compound	symmetry	case	functional	remark	result	experimental value
MgZr<sub>4</sub>N<sub>5</sub> (magnesium zirconium nitride)	#12	-	DFT-r2SCAN	-	shear modulus of elasticity 165 GPa; Young modulus 403 GPa	-
CuAs<sub>2</sub>O<sub>6</sub>	#12	-	r2SCAN+U	-	density 5.76 g/cm³; signed distance to the hull of all other phases (positive above) -16 meV/atom	-
MgNi<sub>3</sub>B<sub>2</sub> (magnesium nickel boride)	#181	(10-10) face	DFT-r2SCAN	on the MgNi side of (10−10), next to Mg and Ni	r2SCAN final-state (FS) energy of H<sub>2</sub>S split into neighbouring adsorbates -2.29 eV	-
Sc<sub>4</sub>HgS<sub>2</sub> (scandium mercury sulfide)	#63	(131) face	r2SCAN+rVV10	-	γ<sub>surf</sub> 1.30 J/m²	-
Ho<sub>6</sub>CoTe<sub>2</sub> (holmium cobalt telluride)	#38	(011) face	DFT-r2SCAN	-	γ<sub>surf</sub> 0.66 J/m²	-
Ge<sub>2</sub>Se<sub>3</sub>	#14	-	r2SCAN+rVV10	-	shear modulus of elasticity 12 GPa; Young modulus 30 GPa	Ge2Se3 (amorphous): shear modulus = 8.86 GPa (glass, listed for glass transition range)
Ti<sub>2</sub>InN MAX phase (10-10)	-	-	DFT-r2SCAN	-	electron work function 3.86 eV	-
Ti<sub>2</sub>Ge (titanium germanide)	#140	(211) face	DFT-r2SCAN	-	electron work function 4.24 eV	-
K<sub>3</sub>BS<sub>3</sub>	#14	-	r2SCAN+rVV10	-	K<sub>0</sub> 21 GPa	-
Ba2DySbO6	Fm-3m	-	DFT-HSE06	4f levels left out	theoretical smallest valence-to-conduction band separation at the same k-point 5.61 eV	band gap = 4.52 eV (UV-Vis reflectance)
V-Ni compound VNi	#141	(114) face	DFT-r2SCAN	-	electron work function 4.15 eV	-
Cu3SbTe4	I-42m	interstitial Cl	r2SCAN+rVV10	-	Cl binding energy (one added atom) -0.26 eV; ΔV on adding one Cl atom 23.6 Å^3; ΔM<sub>tot</sub> of the cell on adding one Cl atom 0.00 μ_B	-